Simulation summary

We ran HSE06 on the (110) surface of MgZr4Zn [P4/mmm] (8.9 Å film) and found that its work function is 3.76 eV.
When a film with its surfaces parallel to the (100) planes of Hf$_2$Te (ca. 8 Å thick) is calculated with HSE06, the work function is 3.98 eV.
When the (110) surface of Y5RhAu4 [P4/mmm] (9.9 Å film) is calculated with HISS, the work function is 3.43 eV.
We ran TM on the (010) orthorhombic Nb$_2$HfP surface [Cmcm] (14.7 Å thick film) and found that its work function is 3.85 eV.
We ran PBEsol on the (11$\bar{2}$0) trigonal Sn$_4$CuAu$_2$Co surface [P3m1] (8.2 Å thick film) and found that its work function is 4.53 eV.
We ran HSE06 on the (100) surface of Y2IrSi2 [P4/mbm] (9.7 Å film) and found that its work function is 3.35 eV.
When the (0001) rhombohedral ZrFe$_6$Ge$_4$ surface [R$\bar{3}$m] (6.6 Å thick film) is calculated with PBEsol (remark: not the ground state), the work function is 5.04 eV.
When the (100) orthorhombic Au$_2$K$_2$Cs surface [Cmc2$_1$] (5.1 Å thick film) is calculated with HSE12s, the work function is 1.77 eV.
We ran r²SCAN+SOC on the (010) monoclinic Pt$_6$Rh$_2$Ru surface [C2/m] (5.8 Å thick film) and found that its work function is 5.41 eV.
We ran r²SCAN+SOC on the (110) tetragonal La$_5$Mg$_4$Ca surface [P4/mmm] (11.1 Å thick film) and found that its work function is 3.01 eV.
When the (110) orthorhombic NiGe surface (5.8 Å thick film) is calculated with PBEsol, the work function is 4.56 eV.
We ran WC on the (001) tetragonal MoNb$_2$ surface [I4/mmm] (9.7 Å thick film) and found that its work function is 3.83 eV.
When Ru (P63/mmc) is measured, the work function is 5.4 eV ((0001) face). When the (0001) rhombohedral Ru surface [R$\bar{3}$m] (10.7 Å thick film) is calculated with PBEsol, the work function is 5.14 eV.
We ran r²SCAN+SOC on the (110) monoclinic Zn$_2$Pd$_8$Sb surface [C2/m] (3.9 Å thick film) and found that its work function is 4.69 eV.
When the (100) tetragonal SnInPd$_2$Sr surface [P4/nmm] (7.0 Å thick film) is calculated with HSE06, the work function is 3.64 eV.
We ran r²SCAN+D3(BJ) on a sheet of 1T-TaTe2 [P-3m1] (4 layers) and found that its work function is 4.49 eV.